Simulation summary

| Compound | Space group | System | Functional | Remark | Result | observed |
|---|---|---|---|---|---|---|
| monoclinic TiPtSe4 | P2/m | - | PBE+D3(BJ) | - | mean bond length between the Ti site and its 6 nearest neighbours 2.560 angstrom | - |
| tetragonal BaPbNb2O6 | P4/mmm | - | PBEsol | - | density ρ 7.805 g/cm^3; mean distance to the closest neighbouring atom 2.194 angstrom; lattice parameter a 4.052 angstrom; unit cell dimension c 8.116 angstrom; mean bond length between the Nb site and its 6 nearest neighbours 2.027 angstrom | - |
| tetragonal GeSn4S2Te3 | I4mm | - | PBEsol | - | atomic volume 27 Å^3/atom | - |
| SnSiO4 | Cmmm | +0.8% biaxial strain in the (001) plane | GW (G₀W₀@PBE) | - | computed Eg^dir 4.039 eV | - |
| CuBr-IV | - | - | GW (G₀W₀@PBE) | - | computed VBM–CBM gap 1.9 eV | CuBr (zinc blende, F-43m): band gap 2.91 eV (300 K) |
| MgZnO2 | P3m1 | +1% biaxial strain in the (10-10) plane | PBE+D3 | - | E_strained − E_unstrained 1.331 meV per atom; mean in-plane stress σ∥ (positive = tensile) 1.666 GPa | - |
| NiSnO2Cl2 | - | sheet, +0.75% uniaxial strain along the shortest lattice vector | LDA | doubtful | in-plane transverse strain -0.113 % | - |
| monoclinic SiMo4Ge7 | Pm | - | rev-vdW-DF2 | - | atomic volume 16 Å^3/atom | - |
| monoclinic Mg10TlAl | C2 | - | PBE+D3(BJ) | doubtful: it includes the strain energy of another functional's geometry | E_f 0.0 eV/atom | - |
| trigonal YGaN2 | P3m1 | lattice fixed to that of ScGaN2 | SCAN | - | computed VBM–CBM gap 1.6 eV | - |
| cubic MnHgPb | P-43m | - | PBE | - | largest atomic spin magnetic moment 3.960 Bohr magnetons | - |
| BN | Fmm2 | - | r2SCAN+rVV10 | - | atomic volume 9 Å^3/atom | BN (F-43m): volume 5.91 Å³/atom (diffraction) |
| Hf5Co4Ni | P4/mmm | +3% biaxial strain in the (001) plane | PET-OMat-S (machine-learned potential) | - | atomic volume 16 Å^3/atom | - |
| tetragonal SrGe2 | I4/mmm | - | PBE | - | density ρ 4.334 g/cm^3; mean distance to the closest neighbouring atom 2.605 angstrom; lattice parameter a 4.560 angstrom; unit cell dimension c 8.580 angstrom; avg. 1NN shell distance (Ge site) 2.350 angstrom | - |
| trigonal AgSb2AlSe5 | P3m1 | - | r2SCAN+rVV10 | - | E_f -0.4 eV/atom | - |
| hexagonal InGa2N3 | P63mc | ε_biax = -1% in the (0001) plane | HSE06@PBE | - | computed Eg^dir 1.496 eV | - |
| rhombohedral Zn2InAl3O8 | R-3m | at a pressure of 8 GPa | HSE06 | - | computed Eg^dir 4.967 eV | - |
| cubic Au2PdSn | Fm-3m | - | rSCAN | - | atomic volume 18 Å^3/atom | - |
| Cu3Au-type PdAu3 | - | uniaxially strained by -1.5% along [001] | PBE+SOC | doubtful | N(E) within ~0.2 eV of EF 0.337 states/eV per atom | - |
| Hg2SeTe | R3m | on the lattice of Cd2SeTe | PBEsol | - | lowest zone-centre optic mode frequency (negative when imaginary) 17.34 cm-1 | - |
| monoclinic HfTiGe2Si2 | C2 | - | r2SCAN | - | shortest Ti nearest-neighbour distance 2.646 angstrom; longest Ti–X distance (X = first-shell neighbor) 3.331 angstrom | - |
| TiSiC2 | Pm | - | PET-OMat-S (machine-learned potential) | - | E_f -0.1 eV/atom | - |
| monoclinic Pt2Ru2GeSi3 | Pm | lattice fixed to that of Pt2Ni2GeSi3 | PBEsol | - | computed VBM–CBM gap 0.0 eV | - |
| Fe2STe | - | sheet, in-plane uniaxial ε = +1.2%, ⊥ shortest lattice translation | WC | - | N(E) within ~0.2 eV of EF 0.731 states/eV per atom | - |